BaMgAl3 (space group I-4m2), +2% uniaxial strain along [100]; DFT-r2SCAN; density of states N(E) averaged over approximately EF ± 0.2 eV 0.357 states/eV per atom; E_strain 2.282 meV atom⁻¹; longitudinal stress in uniaxial tension (+) or compression (−) 1.471 GPa
Ga3SbN3As (space group P3m1); r2SCAN+SOC; density of states N(E) averaged over approximately EF ± 0.2 eV 0.218 states/eV per atom
Nb2Pt (space group I4/mcm); SevenNet-0 (machine-learned potential); bulk modulus B 212 GPa
Ca4SOF4 (space group C2/m); r2SCAN+D3(BJ)-ATM (remark: doubtful); electron effective mass 0.54 m_0
HfZr2GeO8 (space group Cmm2); DFT (LDA) (remark: doubtful: it includes the strain energy of another functional's geometry); formation energy per atom -3.35 eV per atom
silver thiophosphate (space group Pmn21), +1% biaxial strain in the (100) plane; DFT-r2SCAN; a-axis lattice constant 7.551 Å; lattice parameter b 6.979 Å; cell parameter along the c axis 6.575 Å; mass density 4.628 g cm⁻³; mean nearest-neighbour (NN) spacing 2.240 Å; shortest S nearest-neighbour distance 2.049 Å [experiment: Ag3PS4 (Pmn21): a = 7.638, b = 6.853, c = 6.498 Å (single crystal, 296 K, single-crystal XRD, on the paper's own axes)]
TiTaAl4 (space group Amm2); DFT-PBEsol; atomic volume 15.7 Å^3/atom
Sn2AsTe (space group R-3m); DFT-r2SCAN; atomic volume 27.5 Å^3/atom
SrNiCuAl (space group R3m); PET-OMat-S (machine-learned potential); atomic volume 20.6 Å^3/atom
Ca2TeO (space group P4/mmm); DFT-PBEsol; G_VRH 34.56 GPa; polycrystalline Young's modulus (Hill) 85.00 GPa; maximum zone-centre phonon frequency ω_max of the modelled cell 311.4 cm-1; ν (Hill average) 0.230; longitudinal wave speed cL in a polycrystal 5.041 km/s; shear sound speed (polycrystalline) 2.987 km/s
RbCu2AgTeSe (space group Cm); DFT-HSE06; maximum zone-centre phonon frequency ω_max of the modelled cell 297.4 cm-1; alloy formation enthalpy from the P3m1 parent compounds RbCu3TeSe and RbAg3TeSe -4.39 meV atom⁻¹
CaPdRuSiGe (space group C2221); PET-OMat-S (machine-learned potential); bulk modulus B 105 GPa
ordered Hg0.2Mg0.8S (space group I-4m2); DFT-PBEsol; static εr 8.7
VRu2Si (space group P4/mmm); BEEF-vdW; atomic volume 13.1 Å^3/atom
TiNbNi (space group I4mm); r2SCAN+rVV10; density of states N(E) averaged over approximately EF ± 0.2 eV 0.715 states/eV per atom; average band velocity magnitude at EF 3.343 10⁵ m/s; ħω_p (directional average) 4.075 eV; Drude ħω_p (ab-plane component) 4.122 eV; unscreened plasma frequency along c 3.978 eV; orientation-averaged ρλ product 12.30 10⁻¹⁶ Ω m²
Mg6Te5S (space group Pm); DD-r2SCANH; calculated bandgap 3.61 eV
HfGeO4 (space group I41/a), +2.4% biaxial strain in the (001) plane; DFT-HSE06; calculated bandgap 5.80 eV
MnSbO2I (space group P21/m); DFT-HSE06 (remark: not the ground state); calculated bandgap 2.77 eV
SrPbSn2O6 (space group R3), -1.6% uniaxial strain along [0001]; DFT-r2SCAN; average lateral strain 0.364 %
4H-Ge (space group P63/mmc), +3.6% biaxial strain in the (11-20) plane, other dimensions held; SCAN; E_strain 29.68 meV atom⁻¹; average in-plane normal stress (+ tensile, − compressive) 5.466 GPa
ordered In0.5Ga0.5S0.25Te0.75 (space group P3m1), +1.5% biaxial strain in the (0001) plane; rVV10; atomic volume 32.6 Å^3/atom
WRuCoPt (space group Pmmm); DFT-r2SCAN; mass density 16.28 g cm⁻³; mean nearest-neighbour (NN) spacing 2.647 Å; a-axis lattice constant 3.736 Å; lattice parameter b 3.750 Å; cell parameter along the c axis 3.924 Å; average distance from the Pt site to its 12 nearest neighbors 2.690 Å
VMo (space group P4/nmm), 4 + 4 superlattice; DFT-PBEsol; electron-phonon resistivity at 300 K 11.2 μΩ·cm
Ca3In6BiSb2 (space group C2/m); DFT-r2SCAN; density of states N(E) averaged over approximately EF ± 0.4 eV 0.382 states/eV per atom